{"formula": "Ti3Se", "sg": "Cmcm", "xc": "MACE-MPA-0 (machine-learned potential)", "enthalpy of formation [eV/atom]": -0.62}
{"formula": "gold indium telluride (AuInTe2)", "sg": "I-42d", "xc": "PET-MAD-S 1.6 (machine-learned potential)", "enthalpy of formation [eV/atom]": -0.30}
{"formula": "Ba4P2O", "sg": "Cmce", "xc": "r²SCAN", "enthalpy of formation [eV/atom]": -1.69}
{"formula": "In3Ga3As2P4", "sg": "Pmm2", "xc": "PET-OMAD-S (machine-learned potential)", "enthalpy of formation [eV/atom]": -0.26}
{"formula": "TlAlPAs", "sg": "P-4m2", "xc": "LDA", "enthalpy of formation [eV/atom]": -0.16}
{"formula": "rubidium actinium lanthanum selenide (Rb2AcLaSe4)", "sg": "P2/m", "xc": "SevenNet-l3i5 (machine-learned potential)", "enthalpy of formation [eV/atom]": -1.81}
{"formula": "Na3PO4 (tribasic sodium phosphate)", "sg": "I-42m", "experimental value": "Na3PO4 (tetragonal, P-421c): formation enthalpy -1917 kJ/mol (298 K)", "xc": "PBEsol", "enthalpy of formation [eV/atom]": -2.19}
{"formula": "tantalum vanadium germanide (TaVGe)", "sg": "Imma", "xc": "PBEsol", "enthalpy of formation [eV/atom]": -0.30}
{"formula": "KCuF2", "sg": "R-3m", "xc": "SevenNet-l3i5 (machine-learned potential)", "enthalpy of formation [eV/atom]": -1.96}
{"formula": "cesium aluminum telluride (CsAlTe2)", "sg": "C2/c", "xc": "HSE06", "enthalpy of formation [eV/atom]": -0.99}
{"formula": "scandium nickel arsenide (ScNiAs)", "sg": "F-43m", "xc": "SCAN", "enthalpy of formation [eV/atom]": -1.10}
{"formula": "In3AsSb2", "sg": "I-4m2", "xc": "HSE06", "enthalpy of formation [eV/atom]": -0.25}
{"formula": "ilmenite-type lithium tantalate", "experimental value": "LiTaO3 (rhombohedral, R3c): formation enthalpy -1416 kJ/mol (powder, 298 K, oxide melt solution calorimetry with thermochemical cycle)", "xc": "PBEsol", "enthalpy of formation [eV/atom]": -2.72}
{"formula": "Nb6V intermetallic", "sg": "C2/m", "xc": "MACE-MPA-0 (machine-learned potential)", "enthalpy of formation [eV/atom]": 0.02}
{"formula": "Ti3Fe6In2Ga intermetallic", "sg": "Immm", "xc": "PBEsol", "enthalpy of formation [eV/atom]": -0.21}
{"formula": "WCuAl2", "sg": "I4/mmm", "xc": "RPA@r²SCAN", "enthalpy of formation [eV/atom]": 0.03}
{"formula": "Ti4Pt3Cu intermetallic", "sg": "Pmmm", "xc": "PET-OMat-S (machine-learned potential)", "enthalpy of formation [eV/atom]": -0.71}
{"formula": "InGa4P3As2", "sg": "I-4m2", "xc": "r²SCAN", "enthalpy of formation [eV/atom]": -0.45}
{"formula": "Ti2MoCu6 intermetallic", "sg": "P6/mmm", "xc": "mBEEF", "enthalpy of formation [eV/atom]": -0.03}
{"formula": "HfGe2N4", "sg": "I-42d", "xc": "r²SCAN+D3(BJ)", "enthalpy of formation [eV/atom]": -0.65}
{"formula": "Na6S2Se", "sg": "I4/mmm", "xc": "r²SCAN", "enthalpy of formation [eV/atom]": -1.28}
{"formula": "manganese indium silicide (MnInSi)", "sg": "Pmmm", "xc": "PBEsol", "enthalpy of formation [eV/atom]": 0.14}
{"formula": "NbTi2C2", "sg": "R-3m", "xc": "SG4", "enthalpy of formation [eV/atom]": -0.75}
{"formula": "CsRbHOI", "sg": "Cm", "xc": "PBEsol", "enthalpy of formation [eV/atom]": -1.45}